crystal & symmetry & case & experimental value & method & remark & result \\
\hline
hexagonal VMgP$_{2}$ & P6$_{3}$/mmc, no. 194 & - & - & GGA-PBE & - & density 3.533 g/cm3; average nearest-neighbor distance ⟨d$_{NN}$⟩ 2.484 Å; unit-cell edge length a 3.404 Å; lattice constant c 12.85 Å; P–neighbour distance averaged over the 7 closest atoms 2.585 Å \\
GeSnSSe & P4/mmm & - & - & GGA-PBE & - & enthalpy of formation -0.25 eV per atom \\
monoclinic TaBiPbSrO$_{6}$ & Cm, no. 8 & 1 + 1 superlattice & - & MACE-MPA-0 (machine-learned potential) & - & enthalpy of formation -2.24 eV per atom \\
WGe2 & I4/mmm & - & - & WC & - & DOS near E$_{F}$ (about ±0.4 eV) 0.293 states/eV per atom \\
InSe & - & two-dimensional crystal, two layers, turned 180°, Se over a hollow & - & r²SCAN+rVV10 & - & computed lowest direct band-gap energy E$_{dir}$ 1.501 eV \\
trigonal MoHfCN & P$\bar{3}$m1, no. 164 & 2 + 2 superlattice & - & LDA & - & DOS near E$_{F}$ (about ±0.4 eV) 0.575 states/eV per atom \\
trigonal Bi$_{2}$AuAgBa$_{2}$ & P$\bar{3}$m1, no. 164 & 2 + 2 superlattice & - & optB88-vdW & - & atomic volume 33.1 Å³ per atom \\
orthorhombic GaSc$_{2}$N$_{3}$ & Immm, no. 71 & - & - & WC & - & directional harmonic mean hole mass ⟨1/m$_{h}$*⟩⁻¹ 0.423 m₀ \\
tetragonal GaBP$_{2}$O$_{8}$ & P$\bar{4}$, no. 81 & 2 + 2 superlattice & - & GGA-PBEsol & doubtful & directional harmonic mean hole mass ⟨1/m$_{h}$*⟩⁻¹ 7.569 m₀ \\
orthorhombic Ta$_{4}$GeSi$_{7}$ & Imm2, no. 44 & - & - & GGA-PBE & - & DOS near E$_{F}$ (about ±0.4 eV) 0.285 states/eV per atom \\
triclinic TiZrSi$_{2}$N$_{4}$O$_{2}$ & P1, no. 1 & 1 + 1 superlattice & - & GGA-PBE & - & Ti–neighbour distance averaged over the 5 closest atoms 2.068 Å \\
orthorhombic NbTaAsP & Imm2, no. 44 & 1 + 1 superlattice & - & RPBE & - & DOS near E$_{F}$ (about ±0.4 eV) 0.248 states/eV per atom \\
Cd2AsBr & - & nanosheet, two layers, turned 180°, Cd over Cd & - & HSE & doubtful & ionization potential 4.84 eV \\
In$_{2}$SeS & - & two-dimensional crystal, two layers, turned 180°, Se over In & - & PBE+D3(BJ) & doubtful & electron affinity 4.85 eV \\
hcp Au & P63/mmc & - & volume 17.77 Å³/atom (diffraction) & EAM (force field) & - & atomic volume 17.0 Å³ per atom \\
face-centered cubic Pd & - & - & volume 14.71 Å³/atom (diffraction) & vdW-DF-cx & - & atomic volume 14.7 Å³ per atom \\